Computed values

Crystal; Symmetry; System; Theory; Theoretical energy band gap [eV]; measured
rutile SnO2; P4_2/mnm; r²SCAN-relaxed geometry; LC-ωPBE; 8.4; band gap 3.6 eV (tetragonal)
Ni2Mo3O8; P63mc; on the r2SCAN+U structure; TASK; 1.2; band gap 1.7 eV (polar hexagonal A2Mo3O8 (kamiokite type), single crystal, optical transmittance)
monoclinic KClO3; P21/m; -; r²SCANh; 6.9; band gap 8.0 eV (reflection and photoemission yield spectra)
Sn2Ga2S5; Pna2_1; -; HSE06, corrected for spin-orbit coupling; 2.3; Sn2Ga2S5 (orthorhombic): band gap 2.14 eV
CaZn2P2; P-3m1; on the r2SCAN structure; G₀W₀@r²SCAN; 1.9; -
cotunnite-type SrH2; Pnma; -; HSEsol; 3.9; -
calomel (HgCl); -; cell and ions relaxed in r2SCAN+rVV10; QSGW; 4.5; band gap 3.5 eV
cubic BaF2; -; -; B3LYP; 8.8; band gap 11.0 eV (cubic fluorite)
SbSeI; Pnma; cell and ions relaxed in r2SCAN+rVV10; G₀W₀@r²SCAN; 2.2; optical gap 1.63 eV (optical absorption)
demicheleite-(I) (BiSI); -; cell and ions relaxed in r2SCAN+rVV10; HISS; 2.8; band gap 1.59 eV
ZnYCsSe3; Cmcm; cell and ions relaxed in r2SCAN+rVV10; B3LYP; 3.5; band gap 2.29 eV (orthorhombic, single crystal, (001) face)
CuBiOSe; P4/nmm; r²SCAN-relaxed geometry; PBE0; 1.8; optical gap 0.8 eV (at room temperature, by diffuse reflectance, on a powder)